PBE run on L1₀-ordered AuAg, +2% [100] uniaxial strain finished: atomic volume = 18.0 A^3/atom
MACE-MPA-0 (machine-learned potential) run on aluminum nitride (AlN) finished: atomic volume = 10.7 A^3/atom; vs experimental value: volume 10.43 Å³/atom (diffraction)
PBEsol run on rhombohedral Al2GaInP4 (R3m, rhombohedral), under biaxial strain of +0.75% in the (10-10) plane finished: atomic volume = 21.8 A^3/atom
LDA run on orthorhombic SiPBr (Ima2, orthorhombic) (remark: doubtful: it relaxed to a cell whose proportions differ from the given one's by over 8%) finished: atomic volume = 24.5 A^3/atom